Simulation summary

| Compound | Space group | Case | experiment | Method | Volume [Å³/atom] |
|---|---|---|---|---|---|
| hexagonal diamond elemental silicon | - | - | Si (Fd-3m): volume 20.02 Å³/atom (diffraction) | Tersoff (force field) | 20.0 |
| InGaBi2 | P3m1 | - | - | PET-OMat-S (machine-learned potential) | 37.2 |
| Ba2BiSe6Ta | Fm-3m | - | - | MACE-MPA-0 (machine-learned potential) | 31.6 |
| Al2N4ScY | R-3m | - | - | PET-OMAD-S+D3(BJ) (machine-learned potential) | 10.2 |
| 2H-lead diiodide | - | -0.75% biaxial strain in the (0001) plane | unstrained PbI2 (P-3m1): volume 41.79 Å³/atom (diffraction) | DFT-LDA | 38.8 |
| PbTe | Fm-3m | - | volume 29.18 Å³/atom (diffraction) | DFT (PBEsol) | 33.4 |
| Hg2STe | P3m1 | - | - | revPBE+U | 33.0 |
| O6Si2Sn | C2 | at 3 GPa | - | WC | 12.5 |
| AsHgPt | P4/nmm | at 1.5 GPa | - | PBE+SOC | 19.0 |
| tetrataenite (FeNi) | - | +0.5% biaxial strain in the (001) plane | unstrained FeNi (P4/mmm): volume 11.49 Å³/atom (diffraction) | EAM (force field) | 11.4 |
| Al2As6Ga3In | P3m1 | -0.5% biaxial strain in the (11-20) plane | - | r2SCAN meta-GGA | 23.5 |
| GaAl3Sb4 | Pmm2 | - | - | r2SCAN meta-GGA | 28.2 |